Computed values

Ga4BiAs2Sb in Pmm2; PBEsol; lowest Γ-point phonon frequency excluding acoustic modes (imaginary reported as negative) 39.92 1/cm
monoclinic GaAlSb2 in Cm, uniaxially strained by +1.2% along [100]; PBEsol (remark: doubtful); me* 0.04 m₀
orthorhombic SnGe in Imm2, (010) in-plane biaxial strain of +2%; PBE; strain-induced change in total energy 5.744 meV atom⁻¹; average in-plane normal stress (+ tensile, − compressive) 1.457 GPa
trigonal CsSbP2O8 in P-3; PBEsol; total (electronic + ionic) dielectric constant 7
rhombohedral LuGa2AlS6 in R3; PET-MAD-S 1.6 (machine-learned potential); lowest Γ-point phonon frequency excluding acoustic modes (imaginary reported as negative) 70.96 1/cm
orthorhombic TaVCN in Pmm2, at p = 4 GPa; MACE-MPA-0 (machine-learned potential); volume 10 Å³/atom
orthorhombic TiNbAl2 in Pmmm; PBEsol (remark: without LO-TO splitting); highest optical phonon frequency at Γ 319 1/cm
orthorhombic PbGe3 in Cmcm; r2SCAN (remark: without LO-TO splitting); highest optical phonon frequency at Γ 263 1/cm
trigonal YLuAl2O6 in P-3m1, (0001) in-plane biaxial strain of +2%; HSE06@PBE; calculated band-gap energy 5.2 eV
rhombohedral PdAu in R-3m, (10-10) in-plane biaxial strain of -0.5%; PBE; average DOS within approximately ±0.2 eV of the Fermi level 0.638 states/eV per atom; average vF 5.187 10⁵ m/s; strain-induced change in total energy 0.556 meV atom⁻¹; average in-plane normal stress (+ tensile, − compressive) -1.040 GPa
rhombohedral InGaO3 in R-3, (0001) in-plane biaxial strain of -2.4%; PBEsol; strain along the (0001) plane normal 2.200 %
AlPS4, two-dimensional (2D) nanosheet; PET-OMat-S (machine-learned potential); heat of formation -0.6 eV/atom
trigonal RhCo4Ni in P3m1, at p = 4 GPa; PBE; net spin moment 1.3 μ_B/atom
tetragonal GeF2 in P4_12_12; PBEsol; lowest Γ-point phonon frequency excluding acoustic modes (imaginary reported as negative) 39.58 1/cm; ε∞ (isotropic average) 3.184; zero-frequency electronic refractive index (directional average) 1.784; optical birefringence (extraordinary minus ordinary) 0.008
TaWCr2P4 in Amm2, +4.5% shear strain between [100] and [010]; r2SCAN; mean nearest-neighbour distance 2.348 Å; min. P–1NN distance 2.317 Å; longest P–neighbour distance in the first coordination sphere 2.536 Å
HfZrTaN3 in P3m1, at 10 GPa; r2SCAN; volume 11 Å³/atom
monoclinic WMo3S5Se3 in Cm, (100) in-plane biaxial strain of +0.8%; GFN1-xTB (tight binding); me* 0.90 m₀
MgCdS2 in R3m, +3% biaxial strain in the (10-10) plane, other dimensions held; PBEsol; strain-induced change in total energy 15.88 meV atom⁻¹; average in-plane normal stress (+ tensile, − compressive) 3.568 GPa
SrCuO2 in P4/mmm, on the lattice of CaCuO2; MACE-MPA-0 (machine-learned potential); C44 82.78 GPa; ν_VRH 0.287; polycrystalline longitudinal elastic wave velocity vl 7.159 km/s; transverse wave speed cT in a polycrystalline solid 3.912 km/s; elastic Debye temperature θD 565.8 K
PtSb in P63/mmc, at 7.5 GPa; PW91; average DOS within approximately ±0.2 eV of the Fermi level 0.395 states/eV per atom; average vF 7.865 10⁵ m/s
ZrAgGe in I4/mmm; PBEsol; heat of formation -0.6 eV/atom
Nb2O5 in Pmmn; HSE06; calculated band-gap energy 3.6 eV; vs measured: Nb2O5 (phase not stated): band gap 3.48 eV
orthorhombic Cs2TeSe2 in Cmc2_1, uniaxially strained by -0.8% along [010]; PBE; me* 0.52 m₀
B1 LiCl; PBEsol; calculated band-gap energy 6.4 eV; vs measured: band gap 9.4 eV
NaAgO in I4/mmm, -2% uniaxial strain along [001]; PET-MAD-S 1.6 (machine-learned potential); volume 17 Å³/atom; vs measured: unstrained NaAgO (I4/mmm): volume 17.43 Å³/atom (diffraction)
PbCdS2 in P3m1, at 2 GPa; PBE; unit-cell edge length a 4.180 Å; unit-cell edge length c 7.739 Å; density 5.440 g cm⁻³; mean nearest-neighbour distance 2.604 Å; min. Pb–1NN distance 2.760 Å; longest Pb–neighbour distance in the first coordination sphere 3.041 Å
tetragonal Cd3BN3 in P4/mmm, uniaxially strained by +2% along [100]; r2SCAN; volume 14 Å³/atom
tetragonal MgCuPI in P4/mmm; PBE; density 4.861 g cm⁻³; mean nearest-neighbour distance 2.740 Å; unit-cell edge length a 3.876 Å; unit-cell edge length c 5.589 Å; I-site bond length averaged over the 6 nearest neighbours 2.758 Å
Ge2HfSiN4O2 in P1; PBE; unit-cell edge length a 5.221 Å; lattice constant b 5.712 Å; unit-cell edge length c 5.726 Å; density 4.832 g cm⁻³; mean nearest-neighbour distance 1.768 Å; min. Ge–1NN distance 1.785 Å
rhombohedral In2GaAlO6 in R3; MACE-MPA-0 (machine-learned potential); volume 11 Å³/atom
PtCoGeSi in Pmn21; PET-OMat-S (machine-learned potential); volume 14 Å³/atom
trigonal GeSe2 in P-3m1, constrained to the TiSe2 lattice; r²SCAN+rVV10; average DOS within approximately ±0.2 eV of the Fermi level 0.154 states/eV per atom